DFT results

Within SevenNet-0 (machine-learned potential), SnYZn in Ima2, #46 (remark: doubtful: it relaxed to a cell whose proportions differ from the given one's by over 8%) is found to have a cell volume per atom of 23.2 Å3/atom.
Within PET-OMat-S (machine-learned potential), O6Pt3Te in R3, #146 is found to have a cell volume per atom of 13.6 Å3/atom.
Within PBE, BaPt2Te3 in P4_12_12, #92 is found to have a cell volume per atom of 33.6 Å3/atom.
TiZrSi2O8 in I-4m2 was studied in PBEsol, where its cell volume per atom equals 10.3 Å3/atom.
Experimentally, unstrained NiO (Fm-3m) has a volume of 9.11 Å³/atom (diffraction). Within rev-vdW-DF2, NiO in Fm-3m, #225 (-1.5% biaxial strain in the (001) plane) (remark: not the ground state) is found to have a cell volume per atom of 8.8 Å3/atom.
Ge5Si in P3m1, #156 was studied in GFN1-xTB (tight binding), where its cell volume per atom equals 23.9 Å3/atom.
BiO6Pb2Sc in Amm2, #38 was studied in vdW-DF, where its cell volume per atom equals 16.2 Å3/atom.
PbMgSSe in Amm2 was studied in rev-vdW-DF2, where its cell volume per atom equals 24.8 Å3/atom.
ZrPCl in P3m1 (-1.6% biaxial strain in the (0001) plane) was studied in PET-OMat-S+D3(BJ) (machine-learned potential), where its cell volume per atom equals 22.2 Å3/atom.
Within PBEsol, GeZr2TiO8 in I-4 is found to have a cell volume per atom of 10.5 Å3/atom.
Within PBE, MgO3Zn2 in Cmc2_1, #36 (+2% biaxial strain in the (010) plane) is found to have a cell volume per atom of 12.6 Å3/atom.
Ba2ZnTeO6 in Fm-3m (-2% biaxial strain in the (001) plane) was studied in PBE, where its cell volume per atom equals 14.4 Å3/atom.
KLaO6TiZr in P2/m, #10 was studied in PBEsol, where its cell volume per atom equals 12.9 Å3/atom.
BiAs in R3m was studied in rSCAN, where its cell volume per atom equals 28.7 Å3/atom.
CoCu3Ni2P3 in Amm2, #38 (-0.5% biaxial strain in the (010) plane) was studied in PET-MAD-S 1.6 (machine-learned potential), where its cell volume per atom equals 11.4 Å3/atom.
MgPdF4 in Cmmm was studied in PBE, where its cell volume per atom equals 13.0 Å3/atom.